First-principles data

Within revPBE+D3, hexagonal close-packed Tm is found to have a sound velocity, longitudinal of 3.08 km s⁻¹, a speed of sound (shear) of 1.86 km s⁻¹ and a Debye temperature T_D of 199 K. Experiment gives it a longitudinal speed of sound of 3.02 km/s, a transverse speed of sound of 1.809 km/s (293 K) and a Debye temperature of 200 K (low-temperature limit).

corundum-type V2O3 (space group R-3c, no. 167) was studied in r2SCAN, where its sound velocity, longitudinal equals 7.97 km s⁻¹, its speed of sound (shear) equals 4.25 km s⁻¹ and its Debye temperature T_D equals 657 K. In the lab, it shows a longitudinal speed of sound of 7.517 km/s (α-Al2O3 type (trigonal), single crystal, 273 K, Hill average, ultrasonic pulse), a transverse speed of sound of 4.058 km/s (α-Al2O3 type (trigonal), single crystal, 273 K, Hill average, ultrasonic pulse) and a Debye temperature of 625.2 K (α-Al2O3 type (trigonal), single crystal, 298 K, from elastic constants, from Hill average moduli, ultrasonic pulse).